Calculated properties

Task: estimate the hybrid DFT (HSE06) result for KHI$_2$ [I4/mcm].
Answer: calculated band gap 4.75 eV

Task: estimate the r2SCAN+D3(BJ)-ATM result for Mg2Cd2STe3 [Cm] (remark: doubtful: it includes the strain energy of another functional's geometry).
Answer: formation energy -0.88 eV/atom

Task: estimate the DFT (r2SCAN) result for GaAl2P2As [P3m1].
Answer: calculated band gap 1.73 eV

Task: estimate the hybrid DFT (HSE06) result for Ta$_2$Co$_2$Ir$_3$Rh [Fmmm].
Answer: calculated band gap 0.00 eV

Task: estimate the OFR2 result for BaIn$_2$Ga$_2$ [I4/mmm].
Answer: volume 25.1 Å³/atom

Q: What does HSE12 give for Ca$_2$HfSe$_4$ [I4/mmm]?
A: The calculated smallest direct gap is 1.255 eV.

Q: What does PBE0-1/3 give for GaAl3Sb3As [Pmm2] (+1.5% biaxial strain in the (100) plane, other dimensions held)?
A: The lowest optical phonon at the zone centre (negative if imaginary) is 69.05 cm⁻¹.

Q: What does DFT (PBEsol) give for KTlS$_5$ [Cm]?
A: The static dielectric constant is 11.2.

Task: estimate the DFT (PBEsol) result for Ta$_4$W$_2$Mo$_3$ [P$\bar{3}$m1].
Answer: phonon-limited resistivity at 300 K 5.2 μΩ cm

Q: What does DFT (r2SCAN) give for Ra3Sr3Se2O4 [P-1]?
A: The static dielectric constant is 15.9.

Q: What does LDA+SOC give for K$_2$CuIrH$_6$ [P$\bar{3}$m1]?
A: The volume is 12.8 Å³/atom.

Task: estimate the hybrid DFT (HSE06) result for Li$_2$SnSTe$_2$ [P3m1].
Answer: density of states within about 0.2 eV of the Fermi level 0.319 states/eV per atom

Task: estimate the DFT (r2SCAN) result for InGa$_3$P$_3$As [R3m] ((0001) biaxial strain, ε$_∥$ = -1.5%, ε$_⊥$ = 0) (remark: without LO-TO splitting).
Answer: highest zone-center phonon frequency 380 cm-1

Task: estimate the hybrid DFT (HSE06) result for BaCuInSn$_2$ [Imm2] (lattice fixed to that of BaPtInSn$_2$).
Answer: density of states within about 0.2 eV of the Fermi level 0.261 states/eV per atom

Q: What does vdW-DF3-opt1 give for LaIr$_2$Al$_3$ [P6/mmm]?
A: The formation energy is -0.77 eV/atom.

Task: estimate the DFT (r2SCAN) result for Y$_2$O$_3$ [C2/m].
Answer: volume 13.5 Å³/atom
When Y2O3 (Ia-3) is measured, the volume is 15.07 Å³/atom (298 K, diffraction).

Task: estimate the HSE06+D3(BJ) result for BiSbSe$_2$Te [P2$_1$/m].
Answer: calculated band gap 0.69 eV
Measurements on BiSbSe2Te (alloy, R-3m) find a band gap of 0.26 eV (5 K, onset of infrared transmittance).

Q: What does hybrid DFT (HSE06) give for CsRb$_4$I$_2$Cl$_3$ [Immm]?
A: The formation energy is -1.90 eV/atom.

Task: estimate the DFT (r2SCAN) result for TiGeO4 [Pmn21] (remark: doubtful: two programs disagree under PBEsol).
Answer: mean lattice thermal conductivity at 300 K 12.73 W/(m K) and mean lattice thermal conductivity at 300 K with a single isotope of each element 12.88 W/(m K)

Task: estimate the DFT (r2SCAN) result for Ca$_2$Pd$_3$Ga [R$\bar{3}$m].
Answer: resistivity times mean free path, ρλ (along c) 10.33 10⁻¹⁶ Ω m²

Q: What does DFT (PBEsol) give for ordered W$_{0.5}$Mo$_{0.5}$O$_2$ [Cmmm] (uniaxial strain ∥ [001]: -1.5%)?
A: The volume is 10.8 Å³/atom.

Q: What does DFT-LDA give for NaHgSb [P4/nmm]?
A: The volume is 25.6 Å³/atom.

Task: estimate the DFT (r2SCAN) result for FeRhSi$_2$ [P4/mmm] (lattice fixed to that of FeCoSi$_2$) (remark: without LO-TO splitting).
Answer: highest zone-center phonon frequency 446 cm-1

Q: What does DFT (r2SCAN) give for ZrNbAs [I4/mmm] (+1.6% biaxial strain in the (001) plane)?
A: The density of states within about 0.2 eV of the Fermi level is 0.492 states/eV per atom, the energy relative to the unstrained cell is 8.777 meV/atom and the mean in-plane stress, positive in tension is 4.584 GPa.